PBE predicts that tetragonal AlScTa2O8 (space group I-4, no. 82) has an energy of formation of -2.98 eV per atom.

MACE-MPA-0 (machine-learned potential) predicts that tetragonal Fe5Pt3Ni2 (space group P4/mmm, no. 123) (under 2.5 GPa pressure) has a volume of 13.0 Å³ per atom.

PBEsol gives monoclinic LiSb3O8 (space group P2_1/c, no. 14) (under 6 GPa pressure) a volume of 11.0 Å³ per atom. Experiment gives LiSb3O8 (P21/c) at ambient pressure a volume of 11.20 Å³/atom (diffraction).

optB88-vdW predicts that Hf3ZrO8 (space group Amm2) (+1.6% uniaxial strain along [100], other dimensions held) has a mean electron mass of 0.94 electron masses.

WC predicts that tetragonal PbSrTi2O6 (space group P4mm, no. 99) ([110] axis strained uniaxially by +3%) (remark: doubtful) has a hole mass (harmonic mean over directions) of 1.465 m_e.

CHGNet 0.3.0 (machine-learned potential) gives orthorhombic ordered Ta0.5Nb0.5O2 (space group Cmmm, no. 65) a volume of 12.2 Å³ per atom.

PBEsol predicts that tetragonal ordered AlP0.5As0.5 (space group P-4m2, no. 115) (cell parameters taken from Ga2PAs) (remark: without LO-TO splitting) has a top optical phonon of 443 cm⁻¹.

GLLB-SC predicts that CO2 (space group R32) has a theoretical band gap of 9.10 eV.

PBE predicts that trigonal In3AlGa2P3As3 (space group P31m, no. 157) (ε_biax = +1% in the (0001) plane, all other strains zero) has a mean distance to the nearest neighbour of 2.519 Å, a shortest distance from P to its first shell of neighbours of 2.492 Å and a longest distance from P to its first shell of neighbours of 2.596 Å.

PBE predicts that orthorhombic Ta3Al5 (space group Pmmm, no. 47) (biaxially strained by +2.4% in the (010) plane) has a density of states within about 0.2 eV of the Fermi level of 0.468 states/eV per atom, an energy relative to the unstrained cell of 11.78 meV/atom and a mean in-plane stress, positive in tension of 4.838 GPa.

PET-MAD-S 1.6 (machine-learned potential) gives monoclinic Al4AsPSb2 (space group Pm, no. 6) a bulk modulus of 60 GPa.

SevenNet-0 (machine-learned potential) gives tetragonal Li2FeNiO4 (space group I-4m2, no. 119) (biaxially strained by -0.8% in the (110) plane) an energy relative to the unstrained cell of 0.594 meV/atom and a mean in-plane stress, positive in tension of -1.332 GPa.

PBEsol predicts that orthorhombic ZrPdSi2 (space group Pmn2_1, no. 31) (+2% [001] uniaxial strain, lateral dimensions fixed) has a theoretical band gap of 0.00 eV.

PBEsol gives orthorhombic GaVS4 (space group Cmmm, no. 65) (remark: doubtful) a density of states within about 0.2 eV of the Fermi level of 0.390 states/eV per atom.

SevenNet-0 (machine-learned potential) predicts that trigonal KAuSeO6 (space group P312, no. 149) has a shear modulus (Hill average) of 19.53 GPa, a Young's modulus (Hill average) of 52.03 GPa, an elastic constant C11 of 128.5 GPa, an elastic constant C12 of 89.92 GPa, an elastic constant C13 of 19.79 GPa and an elastic constant C33 of 47.29 GPa.

vdW-DF2 predicts that rock salt BaSe has a mean electron mass of 0.39 electron masses.

MACE-MPA-0+D3(BJ) (machine-learned potential) gives a 2D form of MoSe2 (ε_biax = -1% in plane) an energy relative to the unstrained cell of 2.841 meV/atom and a mean in-plane stress, positive in tension of -1.521 N/m.

GFN1-xTB (tight binding) gives 2H-AlP an elastic constant C44 of 30.41 GPa, a Poisson's ratio (Hill average) of 0.271, a Vickers hardness (empirical estimate) of 5.563 GPa, a longitudinal speed of sound in a polycrystal of 7.236 km/s, a transverse speed of sound in a polycrystal of 4.058 km/s and an elastic Debye temperature of 483.5 K. Experimentally, AlP (F-43m) has a Debye temperature of 687 K (300 K). Experimentally, AlP (zincblende, F-43m) has a Vickers hardness of 9.4 GPa.

PBEsol predicts that monoclinic Nb2AlN3 (space group C2/m, no. 12) has a volume of 9.8 Å³ per atom.

PBE gives Li2TaNbO6 (space group R3) a lattice constant a of 5.189 Å, a lattice constant c of 13.96 Å, a density of 5.873 g/cm³, a mean distance to the nearest neighbour of 1.940 Å, a shortest distance from O to its first shell of neighbours of 1.901 Å and a longest distance from O to its first shell of neighbours of 2.310 Å.

LDA (VWN) gives tetragonal ordered Hf0.8Zr0.2C (space group I4/mmm, no. 139) (biaxially strained by -1.5% in the (001) plane) a density of states within about 0.2 eV of the Fermi level of 0.142 states/eV per atom.

PET-OMAD-S (machine-learned potential) gives VW3 (space group Cmmm) a bulk modulus of 264 GPa.

r2SCAN gives cubic BaCaFeNbO6 (space group F-43m, no. 216) a theoretical band gap of 0.94 eV.

r2SCAN+rVV10 gives a 2D form of CdCl2 an electron affinity of 3.56 eV.

WC gives tetragonal AgS4I (space group I4_1/a, no. 88) a density of states within about 0.4 eV of the Fermi level of 0.629 states/eV per atom.

PBEsol gives hcp La (space group P6_3/mmc, no. 194) a density of states within about 0.2 eV of the Fermi level of 2.043 states/eV per atom and a mean Fermi velocity of 3.238 10⁵ m/s.

PBEsol predicts that rhombohedral Fe2BiAsO6 (space group R3, no. 146) (spins antiparallel between neighbouring (10-11) planes) has a volume of 12.2 Å³ per atom.

PET-OMAD-S (machine-learned potential) predicts that hexagonal TiMoS4 (space group P-6m2, no. 187) (remark: doubtful: it includes the strain energy of another functional's geometry) has an energy of formation of -1.09 eV per atom.

PBE+D3(BJ) gives HfF4 (space group P2/c) a volume of 12.5 Å³ per atom. As measured, HfF4 (C2/c) has a volume of 11.89 Å³/atom (diffraction).

PBEsol predicts that trigonal ordered ZnS0.625Se0.375 (space group P3m1, no. 156) has a hole mass (harmonic mean over directions) of 0.346 m_e.

PBE+D3(BJ) predicts that orthorhombic ZrTe2 (space group Cmce, no. 64) has an energy of formation of -0.86 eV per atom. Measurements on ZrTe2 (P-3m1) find a formation enthalpy of -294.1 kJ/mol (powder, 298.15 K, fluorine combustion calorimetry).

PBE predicts that monoclinic SnGeSi2O8 (space group C2, no. 5) (biaxially strained by +2.4% in the (100) plane) has a mean electron mass of 0.66 electron masses.